Computed values

| Compound | Space group | Case | expt. | Method | Remark | Cell volume per atom [Å^3/atom] |
|---|---|---|---|---|---|---|
| tetragonal ordered InP0.4As0.4Sb0.2 | I-4m2, no. 119 | - | - | PET-OMAD-S (machine-learned potential) | - | 28.2 |
| trigonal ZrWSi | P3m1, no. 156 | - | - | SCAN | - | 17.9 |
| rhombohedral MnFe2Si | R-3m, no. 166 | - | MnFe2Si (Fm-3m): volume = 10.92 Å³/atom (diffraction) | CHGNet 0.3.0 (machine-learned potential) | - | 10.9 |
| ZnSO4 | F-43m | at 6 GPa | ZnSO4 (Pnma) at ambient pressure: volume = 11.48 Å³/atom (diffraction) | PET-OMat-S (machine-learned potential) | - | 18.8 |
| trigonal Al3B3N5P | P3m1, no. 156 | - | - | r2SCAN+rVV10 | - | 9.5 |
| SrTi2SnO6 | Fm-3m | - | - | PBE | - | 12.2 |
| monoclinic CdCo2O3 | C2/m, no. 12 | - | - | PET-OMat-S (machine-learned potential) | doubtful | 11.1 |
| rock-salt HfC | Fm-3m | - | - | r²SCAN | - | 12.4 |
| tetragonal SnCuO2 | P4mm, no. 99 | - | - | LDA+SOC | - | 14.3 |
| MgZnO2 | Cm | +1% biaxial strain in the (100) plane | - | PET-MAD-S 1.6 (machine-learned potential) | - | 11.9 |
| BaSrZr2S6 | P-6m2 | - | - | PBEsol | - | 23.9 |
| CsCl-type ZrRu | - | under 12 GPa pressure | ZrRu (Pm-3m) at ambient pressure: volume = 17.16 Å³/atom (diffraction) | rSCAN | - | 16.4 |